Simulation summary

Calculations on NaCl-type CaTe with PW91 yield a computed VBM–CBM gap of 1.45 eV. In the lab, it shows an optical gap of 4.1 eV.